Relaxed structures from a DFT study of Ni on Si's site in Si2CN4 (Aea2)

They can include metastable forms and reference structures, such as a clean host or a free molecule. Learned potentials proposed many of the starting structures, and made any amorphous part.

A periodic cell (C12N48NiSi23, charge +2), relaxed in DD-RSH-CAM with forces of up to 0.28 eV/Å left:
84
Lattice="10.9346 0 0 5.4673 -6.963 -7.2743 5.4673 6.963 -7.2743" pbc="T T T"
C 16.391 0.003 -14.338
C 10.987 -0.1 -13.9
N 13.927 -1.176 -11.913
N 19.354 -1.168 -11.928
C 13.671 -0.018 -11.941
C 19.114 0.003 -11.941
N 13.39 1.146 -11.947
N 18.877 1.171 -11.926
Si 7.658 -4.118 -9.687
Si 13.123 -4.144 -9.703
Si 10.409 -2.802 -9.722
Si 15.849 -2.772 -9.694
Si 11.454 2.828 -9.685
Si 16.938 2.857 -9.707
Si 14.185 4.144 -9.688
Si 8.738 4.178 -9.716
N 10.729 -1.161 -9.509
N 16.089 -1.111 -9.534
C 10.929 0.014 -9.507
C 16.372 0.047 -9.52
N 11.133 1.188 -9.465
N 16.641 1.206 -9.47
N 11.623 -3.751 -8.951
N 8.905 -3.183 -8.968
N 14.356 -3.205 -8.954
N 7.496 3.259 -8.95
N 17.116 -3.633 -8.923
N 12.957 3.212 -8.933
N 10.231 3.786 -8.943
N 15.691 3.764 -8.933
Ni 6.013 -4.341 -7.29
Si 11.449 -4.149 -7.291
Si 8.72 -2.773 -7.324
Si 14.2 -2.83 -7.295
Si 7.671 2.836 -7.299
Si 13.109 2.801 -7.278
Si 15.836 4.08 -7.266
Si 10.4 4.153 -7.273
N 11.14 -5.788 -7.054
C 8.181 0.02 -7.096
C 13.692 -0.01 -7.069
N 7.985 1.192 -7.1
N 13.455 1.159 -7.059
N 8.374 -1.157 -7.046
N 13.931 -1.18 -7.044
N 10.703 5.795 -7.025
N 5.263 5.735 -6.938
N 7.528 -3.786 -6.542
N 12.944 -3.73 -6.524
N 15.683 -3.294 -6.518
N 10.183 -3.231 -6.525
N 6.166 3.206 -6.521
N 11.622 3.201 -6.511
N 8.896 3.749 -6.514
N 14.351 3.728 -6.51
N 5.764 -5.933 -6.27
Si 13.121 -4.136 -4.859
Si 4.936 -2.842 -4.865
Si 10.373 -2.822 -4.857
Si 7.634 -4.146 -4.834
Si 5.998 2.804 -4.844
Si 11.469 2.809 -4.845
Si 8.746 4.108 -4.847
Si 14.193 4.143 -4.841
N 5.256 -1.189 -4.699
N 10.647 -1.168 -4.663
C 5.482 -0.019 -4.694
C 10.901 -0.002 -4.659
N 5.714 1.151 -4.659
N 11.152 1.162 -4.614
N 6.164 -3.739 -4.074
N 11.621 -3.73 -4.099
N 3.428 -3.204 -4.105
N 8.888 -3.246 -4.081
N 7.493 3.216 -4.094
N 12.963 3.201 -4.083
N 4.767 3.748 -4.105
N 10.236 3.743 -4.08
N 8.437 -1.166 -2.199
N 2.943 -1.13 -2.238
C 2.68 0.03 -2.19
C 8.205 0.004 -2.228
N 7.984 1.175 -2.211
N 2.398 1.191 -2.087

A periodic cell (C12N48NiSi23, charge +2, net moment 4 μB), relaxed in DD-RSH-CAM with forces of up to 0.21 eV/Å left:
84
Lattice="10.9346 0 0 5.4673 -6.963 -7.2743 5.4673 6.963 -7.2743" pbc="T T T"
C 16.38 0.021 -14.352
C 10.849 -0.235 -13.939
N 10.909 0.91 -13.574
N 19.334 -1.18 -11.975
C 13.665 0.027 -11.971
C 19.127 -0.004 -11.955
N 13.496 1.212 -12.004
N 13.816 -1.151 -11.925
N 18.929 1.169 -11.91
Si 7.727 -4.157 -9.764
Si 15.826 -2.746 -9.758
Si 13.144 -4.149 -9.712
Si 10.428 -2.791 -9.724
Si 11.446 2.838 -9.69
Si 16.95 2.81 -9.722
Si 8.713 4.155 -9.686
Si 14.202 4.165 -9.675
N 10.725 -1.156 -9.476
C 10.917 0.023 -9.507
C 16.454 -0.004 -9.472
N 11.106 1.198 -9.495
N 16.66 1.16 -9.498
N 16.25 -1.182 -9.389
N 17.131 -3.675 -9.055
N 8.918 -3.217 -8.956
N 14.382 -3.207 -8.953
N 11.649 -3.738 -8.948
N 7.491 3.217 -8.934
N 12.948 3.234 -8.949
N 15.69 3.68 -8.945
N 10.222 3.798 -8.944
Ni 5.934 -4.444 -7.299
Si 11.484 -4.148 -7.284
Si 8.815 -2.775 -7.301
Si 14.122 -2.76 -7.312
Si 7.69 2.794 -7.286
Si 13.081 2.829 -7.292
Si 15.844 3.925 -7.283
Si 10.384 4.18 -7.277
N 11.115 -5.768 -7.071
N 13.816 -1.145 -7.117
C 8.199 -0.018 -7.08
C 13.603 0.028 -7.116
N 8.064 1.159 -7.088
N 13.394 1.191 -7.076
N 8.325 -1.208 -7.03
N 5.302 5.598 -7.029
N 10.7 5.814 -7.041
N 12.994 -3.768 -6.52
N 7.589 -3.725 -6.479
N 10.281 -3.174 -6.523
N 15.613 -3.147 -6.462
N 6.175 3.106 -6.517
N 11.604 3.23 -6.525
N 14.351 3.706 -6.53
N 8.876 3.777 -6.536
Si 11.457 2.84 -4.865
Si 14.209 4.143 -4.875
Si 8.715 4.165 -4.879
Si 13.135 -4.153 -4.844
Si 7.696 -4.106 -4.774
Si 4.918 -2.779 -4.772
Si 10.422 -2.782 -4.845
Si 6.013 2.812 -4.829
N 5.267 -1.154 -4.68
N 10.754 -1.143 -4.643
C 5.465 0.021 -4.63
C 10.923 0.037 -4.642
N 11.091 1.218 -4.591
N 5.66 1.188 -4.546
N 6.171 -3.724 -4.083
N 11.636 -3.749 -4.1
N 3.42 -3.204 -4.07
N 8.919 -3.156 -4.067
N 7.514 3.212 -4.098
N 13 3.171 -4.142
N 4.784 3.783 -4.115
N 10.227 3.817 -4.129
N 2.892 -1.146 -2.226
C 2.635 0.008 -2.179
C 8.251 0.014 -2.182
N 8.045 1.188 -2.195
N 8.479 -1.155 -2.112
N 2.348 1.177 -2.067

A periodic cell (C12N48NiSi23, charge +2, net moment 2 μB), relaxed in DD-RSH-CAM with forces of up to 0.28 eV/Å left:
84
Lattice="10.9346 0 0 5.4673 -6.963 -7.2743 5.4673 6.963 -7.2743" pbc="T T T"
C 16.393 0.021 -14.341
C 10.747 -0.245 -14.15
N 19.365 -1.162 -11.978
C 13.667 0.024 -11.969
N 13.475 1.206 -12.015
N 13.839 -1.15 -11.909
C 19.141 0.01 -11.938
N 18.924 1.179 -11.867
Si 7.747 -4.159 -9.758
Si 13.156 -4.151 -9.701
Si 10.445 -2.789 -9.708
Si 15.836 -2.752 -9.743
Si 11.459 2.839 -9.677
Si 16.962 2.798 -9.717
Si 8.716 4.152 -9.668
Si 14.217 4.164 -9.666
N 10.736 -1.153 -9.453
C 10.934 0.024 -9.489
C 16.468 -0.016 -9.461
N 16.675 1.146 -9.51
N 11.13 1.198 -9.483
N 16.261 -1.192 -9.356
N 17.145 -3.687 -9.049
N 11.663 -3.741 -8.936
N 8.932 -3.213 -8.949
N 14.392 -3.21 -8.94
N 7.498 3.204 -8.919
N 12.961 3.242 -8.938
N 15.697 3.658 -8.936
N 10.229 3.791 -8.935
Ni 5.926 -4.411 -7.273
Si 11.495 -4.149 -7.273
Si 8.827 -2.775 -7.295
Si 14.122 -2.747 -7.304
Si 7.703 2.79 -7.268
Si 13.105 2.847 -7.278
Si 15.877 3.92 -7.28
Si 10.397 4.179 -7.269
N 5.498 5.576 -7.188
N 11.131 -5.769 -7.056
N 13.788 -1.136 -7.132
C 8.21 -0.021 -7.067
C 13.613 0.043 -7.113
N 8.08 1.155 -7.073
N 13.439 1.213 -7.056
N 8.331 -1.213 -7.019
N 10.71 5.814 -7.036
N 5.081 -6.06 -6.609
N 13.004 -3.764 -6.509
N 7.608 -3.735 -6.47
N 10.288 -3.177 -6.511
N 6.187 3.088 -6.492
N 11.625 3.241 -6.513
N 14.377 3.74 -6.524
N 8.891 3.776 -6.522
N 15.618 -3.109 -6.444
Si 11.476 2.844 -4.855
Si 8.732 4.166 -4.865
Si 14.228 4.159 -4.866
Si 7.705 -4.109 -4.762
Si 13.144 -4.146 -4.833
Si 10.432 -2.778 -4.835
Si 6.023 2.811 -4.806
Si 4.921 -2.767 -4.748
N 5.29 -1.152 -4.63
N 10.762 -1.138 -4.637
C 5.477 0.025 -4.587
C 10.938 0.04 -4.636
N 11.11 1.221 -4.587
N 5.665 1.193 -4.506
N 6.173 -3.732 -4.078
N 11.645 -3.743 -4.089
N 3.427 -3.202 -4.052
N 8.928 -3.157 -4.058
N 7.529 3.214 -4.087
N 13.018 3.185 -4.133
N 4.8 3.796 -4.101
N 10.245 3.819 -4.115
N 2.906 -1.152 -2.21
C 2.658 0.005 -2.177
C 8.271 0.011 -2.176
N 8.046 1.18 -2.199
N 8.519 -1.154 -2.096
N 2.381 1.175 -2.082

A periodic cell (C12N48NiSi23, charge +1, net moment 1 μB), relaxed in DD-RSH-CAM with forces of up to 0.13 eV/Å left:
84
Lattice="10.9346 0 0 5.4673 -6.963 -7.2743 5.4673 6.963 -7.2743" pbc="T T T"
C 16.385 0.004 -14.353
C 10.84 -0.145 -14.261
C 13.678 0.017 -11.972
N 13.506 1.202 -11.98
N 13.859 -1.156 -11.935
N 19.336 -1.173 -11.921
C 19.129 0.001 -11.929
N 18.91 1.17 -11.886
Si 7.745 -4.178 -9.766
Si 13.146 -4.146 -9.696
Si 10.429 -2.798 -9.715
Si 15.817 -2.763 -9.749
Si 11.45 2.836 -9.692
Si 16.937 2.807 -9.706
Si 8.713 4.129 -9.678
Si 14.207 4.163 -9.666
N 10.721 -1.162 -9.454
C 10.922 0.015 -9.501
C 16.462 -0.018 -9.481
N 16.638 1.15 -9.493
N 11.121 1.188 -9.503
N 16.291 -1.204 -9.423
N 17.123 -3.73 -9.034
N 11.644 -3.748 -8.941
N 8.91 -3.216 -8.946
N 14.383 -3.204 -8.931
N 7.49 3.186 -8.926
N 12.953 3.226 -8.945
N 15.693 3.696 -8.937
N 10.22 3.769 -8.932
Si 11.489 -4.156 -7.276
Si 8.815 -2.782 -7.294
Si 14.167 -2.764 -7.262
Si 7.665 2.791 -7.268
Si 13.123 2.836 -7.28
Si 15.885 4.048 -7.273
Si 10.391 4.155 -7.271
Ni 5.835 -4.25 -7.204
N 11.111 -5.783 -7.069
N 13.684 -1.162 -7.133
C 8.185 -0.029 -7.059
C 13.575 0.022 -7.118
N 8.037 1.144 -7.068
N 13.451 1.204 -7.068
N 5.422 5.63 -7.058
N 8.33 -1.22 -7.01
N 10.712 5.794 -7.047
N 5.33 -5.926 -6.862
N 12.981 -3.769 -6.514
N 7.57 -3.736 -6.469
N 10.262 -3.205 -6.511
N 15.653 -3.011 -6.46
N 6.158 3.089 -6.509
N 11.623 3.217 -6.519
N 8.885 3.749 -6.524
N 14.369 3.749 -6.526
Si 11.469 2.827 -4.862
Si 8.715 4.15 -4.871
Si 14.216 4.16 -4.873
Si 13.14 -4.152 -4.846
Si 4.903 -2.761 -4.794
Si 10.42 -2.802 -4.838
Si 6.003 2.802 -4.83
Si 7.689 -4.126 -4.75
N 10.745 -1.156 -4.659
C 10.934 0.02 -4.644
N 11.119 1.198 -4.585
C 5.45 0.016 -4.509
N 5.655 1.188 -4.525
N 5.246 -1.154 -4.434
N 11.635 -3.756 -4.089
N 6.161 -3.736 -4.09
N 3.414 -3.209 -4.059
N 8.915 -3.166 -4.063
N 7.505 3.218 -4.085
N 12.998 3.185 -4.13
N 4.778 3.773 -4.098
N 10.228 3.784 -4.117
N 2.889 -1.181 -2.19
N 8.442 -1.16 -2.156
C 2.672 -0.019 -2.193
C 8.238 0.014 -2.197
N 8.039 1.189 -2.2
N 2.44 1.161 -2.142

A periodic cell (C12N48NiSi23, charge +1, net moment 5 μB), relaxed in DD-RSH-CAM with forces of up to 0.38 eV/Å left:
84
Lattice="10.9346 0 0 5.4673 -6.963 -7.2743 5.4673 6.963 -7.2743" pbc="T T T"
C 16.383 0.016 -14.356
C 10.687 -0.207 -14.152
C 13.676 0.036 -11.969
N 13.499 1.22 -12.003
N 19.336 -1.174 -11.937
N 13.862 -1.136 -11.905
C 19.122 -0.001 -11.933
N 18.886 1.166 -11.873
Si 7.738 -4.164 -9.767
Si 13.15 -4.145 -9.71
Si 10.433 -2.796 -9.72
Si 15.837 -2.758 -9.74
Si 11.463 2.838 -9.681
Si 16.937 2.816 -9.701
Si 8.709 4.13 -9.669
Si 14.223 4.172 -9.657
N 10.714 -1.153 -9.478
C 10.929 0.021 -9.51
C 16.445 -0.008 -9.469
N 11.142 1.192 -9.496
N 16.625 1.159 -9.515
N 16.263 -1.19 -9.37
N 17.139 -3.705 -9.051
N 8.924 -3.219 -8.953
N 11.659 -3.731 -8.94
N 14.381 -3.2 -8.947
N 7.495 3.182 -8.922
N 12.963 3.233 -8.94
N 15.707 3.713 -8.926
N 10.224 3.776 -8.934
Ni 5.904 -4.444 -7.275
Si 11.486 -4.148 -7.28
Si 8.81 -2.785 -7.3
Si 14.119 -2.758 -7.306
Si 7.679 2.783 -7.263
Si 13.116 2.848 -7.275
Si 15.903 4.039 -7.252
Si 10.387 4.168 -7.27
N 11.12 -5.773 -7.07
N 13.78 -1.143 -7.138
C 8.225 -0.024 -7.073
C 13.592 0.034 -7.118
N 8.126 1.155 -7.086
N 13.398 1.2 -7.06
N 10.698 5.81 -7.055
N 8.322 -1.218 -7.019
N 5.463 5.57 -6.899
N 15.934 -6.009 -6.794
N 12.991 -3.769 -6.513
N 7.579 -3.721 -6.475
N 10.277 -3.18 -6.518
N 15.617 -3.091 -6.451
N 6.159 3.024 -6.513
N 11.621 3.239 -6.518
N 14.377 3.721 -6.525
N 8.878 3.776 -6.522
Si 11.472 2.848 -4.858
Si 8.72 4.176 -4.865
Si 14.229 4.157 -4.882
Si 13.131 -4.16 -4.838
Si 7.697 -4.103 -4.771
Si 4.908 -2.78 -4.755
Si 10.424 -2.783 -4.84
Si 6.016 2.799 -4.827
N 10.76 -1.14 -4.654
N 5.251 -1.157 -4.639
C 5.475 0.014 -4.579
C 10.93 0.04 -4.646
N 11.098 1.22 -4.595
N 5.698 1.173 -4.48
N 6.17 -3.723 -4.077
N 11.636 -3.741 -4.085
N 3.42 -3.226 -4.053
N 8.923 -3.157 -4.056
N 7.515 3.225 -4.093
N 13.011 3.188 -4.139
N 4.786 3.765 -4.101
N 10.238 3.818 -4.118
N 2.898 -1.177 -2.211
C 2.674 -0.013 -2.205
C 8.243 0.018 -2.188
N 8.018 1.187 -2.218
N 8.465 -1.151 -2.125
N 2.438 1.164 -2.149

A periodic cell (C12N48NiSi23, charge +1, net moment 3 μB), relaxed in DD-RSH-CAM with forces of up to 0.27 eV/Å left:
84
Lattice="10.9346 0 0 5.4673 -6.963 -7.2743 5.4673 6.963 -7.2743" pbc="T T T"
C 16.394 0.007 -14.355
C 10.755 -0.178 -14.05
C 13.691 0.029 -11.963
N 13.528 1.215 -11.971
N 19.344 -1.169 -11.922
N 13.868 -1.145 -11.918
C 19.127 0.003 -11.92
N 18.886 1.168 -11.863
Si 7.746 -4.163 -9.767
Si 13.157 -4.147 -9.711
Si 10.442 -2.796 -9.716
Si 15.839 -2.752 -9.746
Si 11.472 2.836 -9.682
Si 16.942 2.823 -9.702
Si 8.72 4.136 -9.669
Si 14.229 4.17 -9.66
N 10.733 -1.156 -9.468
C 10.94 0.019 -9.502
C 16.446 0 -9.472
N 11.145 1.192 -9.487
N 16.633 1.167 -9.504
N 16.258 -1.182 -9.384
N 17.145 -3.695 -9.056
N 8.93 -3.216 -8.952
N 11.664 -3.74 -8.943
N 14.385 -3.194 -8.95
N 7.501 3.191 -8.926
N 12.972 3.232 -8.939
N 15.713 3.721 -8.928
N 10.234 3.774 -8.935
Ni 5.896 -4.44 -7.281
Si 11.492 -4.157 -7.283
Si 8.823 -2.786 -7.296
Si 14.115 -2.755 -7.307
Si 7.681 2.787 -7.268
Si 13.133 2.853 -7.274
Si 15.911 4.067 -7.257
Si 10.396 4.161 -7.27
N 11.126 -5.78 -7.073
N 13.751 -1.146 -7.14
C 8.219 -0.027 -7.074
C 13.606 0.039 -7.119
N 8.094 1.149 -7.084
N 13.454 1.211 -7.059
N 8.34 -1.219 -7.022
N 5.475 5.604 -6.956
N 10.716 5.8 -7.048
N 5.139 -5.99 -6.544
N 12.995 -3.776 -6.514
N 7.61 -3.747 -6.473
N 10.286 -3.188 -6.515
N 15.617 -3.087 -6.454
N 6.166 3.05 -6.517
N 11.631 3.228 -6.52
N 14.384 3.747 -6.528
N 8.889 3.764 -6.524
Si 11.483 2.843 -4.858
Si 8.726 4.167 -4.87
Si 14.236 4.164 -4.88
Si 13.139 -4.158 -4.836
Si 7.707 -4.114 -4.765
Si 4.919 -2.781 -4.753
Si 10.426 -2.786 -4.838
Si 6.018 2.805 -4.837
N 10.757 -1.142 -4.659
N 5.274 -1.163 -4.611
C 5.479 0.014 -4.584
C 10.939 0.036 -4.649
N 11.118 1.215 -4.597
N 5.684 1.178 -4.515
N 6.182 -3.725 -4.077
N 11.644 -3.737 -4.086
N 3.428 -3.223 -4.053
N 8.928 -3.159 -4.056
N 7.518 3.219 -4.095
N 13.022 3.186 -4.141
N 4.793 3.77 -4.099
N 10.243 3.81 -4.12
N 2.912 -1.17 -2.211
C 2.673 -0.009 -2.199
C 8.246 0.016 -2.195
N 8.039 1.19 -2.21
N 8.454 -1.155 -2.144
N 2.422 1.166 -2.137

A periodic cell (C12N48NiSi23, charge +2, net moment 4 μB), relaxed in HSE06:
84
Lattice="10.9346 0 0 5.4673 -6.963 -7.2743 5.4673 6.963 -7.2743" pbc="T T T"
C 16.395 0.014 -14.313
C 10.833 -0.193 -14.202
C 13.661 0.023 -11.978
N 13.497 1.215 -12.025
N 13.807 -1.162 -11.906
N 19.331 -1.167 -11.927
C 19.135 0.016 -11.905
N 18.943 1.197 -11.841
Si 7.724 -4.166 -9.742
Si 13.151 -4.158 -9.709
Si 10.437 -2.794 -9.712
Si 15.841 -2.769 -9.732
Si 11.456 2.83 -9.683
Si 16.96 2.795 -9.732
Si 8.724 4.147 -9.683
Si 14.208 4.155 -9.683
C 10.928 0.016 -9.456
N 16.654 1.149 -9.494
N 10.747 -1.169 -9.412
C 16.473 -0.026 -9.441
N 11.108 1.2 -9.447
N 16.283 -1.211 -9.327
N 11.646 -3.769 -8.957
N 17.128 -3.713 -9.013
N 8.916 -3.207 -8.965
N 14.372 -3.19 -8.957
N 12.97 3.209 -8.951
N 15.703 3.678 -8.958
N 7.508 3.183 -8.941
N 10.24 3.804 -8.946
Ni 5.926 -4.345 -7.285
Si 11.485 -4.152 -7.286
Si 8.799 -2.787 -7.309
Si 14.138 -2.76 -7.309
Si 7.702 2.794 -7.279
Si 13.122 2.848 -7.28
Si 15.88 3.968 -7.299
Si 10.402 4.17 -7.273
N 5.53 5.612 -7.227
N 13.8 -1.147 -7.089
C 13.65 0.044 -7.073
N 11.108 -5.764 -7.023
N 8.291 -1.227 -6.998
C 8.188 -0.027 -7.045
N 8.086 1.161 -7.048
N 13.502 1.226 -7.009
N 10.737 5.796 -7.004
N 5.207 -5.99 -6.669
N 13.002 -3.776 -6.529
N 7.55 -3.729 -6.504
N 10.275 -3.168 -6.532
N 15.658 -3.11 -6.483
N 6.176 3.096 -6.511
N 11.624 3.21 -6.524
N 8.887 3.784 -6.531
N 14.374 3.787 -6.536
Si 10.417 -2.783 -4.852
Si 11.476 2.838 -4.855
Si 8.735 4.161 -4.865
Si 14.222 4.165 -4.862
Si 7.682 -4.107 -4.795
Si 13.141 -4.139 -4.848
Si 4.927 -2.783 -4.778
Si 6.018 2.815 -4.819
N 5.32 -1.168 -4.644
N 10.776 -1.153 -4.62
C 5.477 0.021 -4.599
C 10.928 0.036 -4.615
N 11.077 1.226 -4.555
N 5.635 1.201 -4.508
N 6.157 -3.762 -4.09
N 11.629 -3.76 -4.112
N 3.417 -3.175 -4.08
N 8.901 -3.142 -4.087
N 7.535 3.189 -4.102
N 13.019 3.166 -4.129
N 4.807 3.816 -4.114
N 10.259 3.836 -4.121
N 2.897 -1.169 -2.189
C 2.658 -0.003 -2.152
C 8.264 0.003 -2.159
N 8.06 1.183 -2.176
N 8.491 -1.173 -2.077
N 2.398 1.175 -2.046

A periodic cell (C12N48NiSi23, charge +1, net moment 5 μB), relaxed in HSE06 with forces of up to 0.11 eV/Å left:
84
Lattice="10.9346 0 0 5.4673 -6.963 -7.2743 5.4673 6.963 -7.2743" pbc="T T T"
C 16.397 0.006 -14.325
C 10.807 -0.139 -14.22
C 13.679 0.025 -11.955
N 13.528 1.218 -11.98
N 13.836 -1.158 -11.889
N 19.324 -1.176 -11.89
C 19.128 0.007 -11.896
N 18.921 1.186 -11.846
Si 7.714 -4.17 -9.744
Si 13.15 -4.144 -9.712
Si 10.426 -2.806 -9.715
Si 15.852 -2.782 -9.729
Si 11.471 2.825 -9.681
Si 16.943 2.809 -9.716
Si 8.725 4.128 -9.68
Si 14.22 4.166 -9.676
C 10.937 0.008 -9.465
C 16.45 -0.017 -9.455
N 16.604 1.164 -9.493
N 10.741 -1.175 -9.426
N 16.291 -1.207 -9.358
N 11.132 1.19 -9.449
N 11.644 -3.766 -8.955
N 17.117 -3.748 -9.026
N 8.909 -3.209 -8.963
N 14.363 -3.167 -8.96
N 7.509 3.163 -8.941
N 12.983 3.208 -8.948
N 15.719 3.732 -8.949
N 10.244 3.783 -8.943
Ni 5.9 -4.331 -7.283
Si 11.484 -4.154 -7.287
Si 8.783 -2.806 -7.303
Si 14.141 -2.76 -7.305
Si 7.685 2.783 -7.273
Si 13.14 2.859 -7.274
Si 15.912 4.066 -7.277
Si 10.398 4.157 -7.272
N 13.774 -1.146 -7.086
C 13.643 0.047 -7.069
N 8.122 1.158 -7.051
N 11.111 -5.772 -7.035
N 8.305 -1.232 -6.997
C 8.21 -0.032 -7.047
N 13.506 1.23 -7.002
N 5.53 5.635 -7.016
N 10.74 5.788 -7.017
N 5.166 -5.918 -6.822
N 12.996 -3.773 -6.526
N 7.542 -3.744 -6.499
N 10.269 -3.181 -6.531
N 15.657 -3.084 -6.482
N 6.157 3.049 -6.528
N 11.628 3.208 -6.527
N 8.882 3.78 -6.532
N 14.381 3.798 -6.537
Si 10.415 -2.791 -4.852
Si 11.477 2.84 -4.856
Si 8.732 4.164 -4.867
Si 14.226 4.163 -4.868
Si 7.684 -4.112 -4.8
Si 13.136 -4.147 -4.848
Si 4.927 -2.793 -4.78
Si 6.016 2.807 -4.836
N 5.301 -1.174 -4.604
N 10.778 -1.157 -4.639
C 5.479 0.012 -4.569
C 10.931 0.032 -4.628
N 11.082 1.221 -4.569
N 5.659 1.189 -4.483
N 6.163 -3.761 -4.084
N 11.628 -3.758 -4.106
N 3.419 -3.197 -4.077
N 8.902 -3.141 -4.083
N 7.527 3.199 -4.106
N 13.017 3.169 -4.133
N 4.802 3.795 -4.113
N 10.254 3.825 -4.123
N 2.907 -1.192 -2.188
C 2.692 -0.018 -2.18
C 8.246 0.015 -2.172
N 8.054 1.197 -2.19
N 8.44 -1.166 -2.106
N 2.474 1.165 -2.115

A periodic cell (C12N48NiSi23, charge +2, net moment 4 μB), relaxed in DD-RSH-CAM with forces of up to 0.12 eV/Å left:
84
Lattice="10.9346 0 0 5.4673 -6.963 -7.2743 5.4673 6.963 -7.2743" pbc="T T T"
C 16.4 0.015 -14.338
C 10.748 -0.248 -14.173
N 19.358 -1.159 -11.961
C 13.662 0.026 -11.983
N 13.462 1.206 -12.049
N 13.84 -1.146 -11.905
C 19.145 0.016 -11.936
N 18.943 1.188 -11.879
Si 7.749 -4.157 -9.758
Si 13.157 -4.157 -9.698
Si 10.447 -2.788 -9.706
Si 15.833 -2.75 -9.742
Si 11.455 2.839 -9.679
Si 16.965 2.796 -9.717
Si 8.717 4.154 -9.663
Si 14.217 4.156 -9.662
C 10.937 0.023 -9.485
C 16.467 -0.015 -9.463
N 16.689 1.144 -9.516
N 11.138 1.196 -9.483
N 10.736 -1.153 -9.445
N 16.246 -1.188 -9.356
N 17.147 -3.683 -9.057
N 11.662 -3.746 -8.937
N 8.934 -3.212 -8.949
N 14.39 -3.212 -8.939
N 7.497 3.209 -8.916
N 12.955 3.239 -8.935
N 15.697 3.65 -8.933
N 10.227 3.786 -8.928
Ni 5.931 -4.397 -7.28
Si 11.496 -4.153 -7.273
Si 8.83 -2.774 -7.295
Si 14.121 -2.746 -7.304
Si 7.699 2.793 -7.264
Si 13.108 2.847 -7.273
Si 15.874 3.913 -7.279
Si 10.395 4.175 -7.263
N 5.485 5.567 -7.184
N 13.784 -1.135 -7.137
C 8.219 -0.015 -7.066
C 13.612 0.045 -7.116
N 8.071 1.159 -7.071
N 13.443 1.215 -7.057
N 11.145 -5.775 -7.05
N 8.36 -1.203 -7.02
N 10.712 5.81 -7.035
N 5.098 -6.058 -6.654
N 13.004 -3.764 -6.511
N 7.593 -3.708 -6.47
N 10.287 -3.183 -6.513
N 6.182 3.084 -6.487
N 11.625 3.236 -6.511
N 14.377 3.742 -6.519
N 8.885 3.781 -6.517
N 15.614 -3.099 -6.442
Si 11.476 2.84 -4.851
Si 8.728 4.167 -4.858
Si 14.228 4.165 -4.862
Si 7.699 -4.106 -4.77
Si 13.146 -4.139 -4.836
Si 10.429 -2.783 -4.838
Si 6.02 2.809 -4.801
Si 4.918 -2.764 -4.747
N 5.304 -1.155 -4.625
N 10.755 -1.142 -4.639
C 5.478 0.025 -4.582
C 10.936 0.036 -4.633
N 11.115 1.215 -4.578
N 5.653 1.194 -4.502
N 6.169 -3.733 -4.08
N 11.646 -3.743 -4.089
N 8.927 -3.17 -4.054
N 7.525 3.212 -4.082
N 13.021 3.184 -4.134
N 4.801 3.799 -4.099
N 10.244 3.818 -4.114
N 3.425 -3.194 -4.048
N 2.913 -1.15 -2.195
C 2.659 0.006 -2.171
C 8.271 0.004 -2.179
N 8.041 1.172 -2.202
N 8.526 -1.16 -2.1
N 2.379 1.176 -2.085

A periodic cell (C12N48NiSi23, charge +1, net moment 5 μB), relaxed in DD-RSH-CAM with forces of up to 0.23 eV/Å left:
84
Lattice="10.9346 0 0 5.4673 -6.963 -7.2743 5.4673 6.963 -7.2743" pbc="T T T"
C 16.396 0.011 -14.354
C 10.726 -0.181 -14.101
C 13.686 0.032 -11.97
N 13.511 1.216 -11.998
N 19.339 -1.173 -11.926
N 13.872 -1.14 -11.908
C 19.13 0.001 -11.923
N 18.899 1.168 -11.864
Si 7.744 -4.163 -9.764
Si 13.158 -4.145 -9.711
Si 10.441 -2.798 -9.716
Si 15.843 -2.757 -9.743
Si 11.473 2.834 -9.681
Si 16.946 2.82 -9.698
Si 8.723 4.134 -9.666
Si 14.229 4.171 -9.659
N 10.732 -1.158 -9.468
C 10.941 0.017 -9.503
C 16.448 -0.003 -9.467
N 11.149 1.189 -9.49
N 16.636 1.163 -9.504
N 16.259 -1.185 -9.376
N 17.148 -3.695 -9.046
N 11.666 -3.737 -8.939
N 8.93 -3.222 -8.95
N 14.39 -3.203 -8.945
N 7.506 3.186 -8.925
N 12.972 3.232 -8.937
N 15.715 3.72 -8.925
N 10.238 3.774 -8.933
Ni 5.906 -4.427 -7.275
Si 11.497 -4.154 -7.278
Si 8.823 -2.789 -7.295
Si 14.125 -2.757 -7.303
Si 7.685 2.785 -7.266
Si 13.129 2.851 -7.273
Si 15.909 4.057 -7.252
Si 10.395 4.164 -7.269
N 11.13 -5.777 -7.069
N 13.755 -1.147 -7.145
C 8.23 -0.024 -7.071
C 13.599 0.036 -7.12
N 8.105 1.152 -7.076
N 13.436 1.206 -7.058
N 10.716 5.804 -7.05
N 8.353 -1.216 -7.024
N 5.475 5.593 -6.909
N 5.072 -5.985 -6.68
N 13 -3.77 -6.509
N 7.588 -3.722 -6.474
N 10.287 -3.191 -6.512
N 15.627 -3.075 -6.451
N 6.168 3.042 -6.518
N 11.63 3.231 -6.519
N 14.382 3.739 -6.524
N 8.888 3.768 -6.522
Si 11.48 2.843 -4.859
Si 8.729 4.172 -4.868
Si 14.233 4.159 -4.877
Si 13.142 -4.159 -4.834
Si 7.704 -4.108 -4.771
Si 4.92 -2.778 -4.752
Si 10.431 -2.788 -4.836
Si 6.02 2.807 -4.835
N 10.76 -1.143 -4.653
N 5.275 -1.159 -4.603
C 5.48 0.017 -4.574
C 10.939 0.035 -4.644
N 11.115 1.215 -4.592
N 5.686 1.181 -4.503
N 6.179 -3.729 -4.077
N 11.647 -3.741 -4.083
N 3.427 -3.218 -4.052
N 8.928 -3.157 -4.057
N 7.521 3.224 -4.095
N 13.016 3.184 -4.137
N 4.793 3.769 -4.099
N 10.245 3.81 -4.119
N 2.91 -1.174 -2.199
C 2.679 -0.011 -2.196
C 8.25 0.017 -2.194
N 8.031 1.188 -2.219
N 8.466 -1.152 -2.135
N 2.436 1.165 -2.143
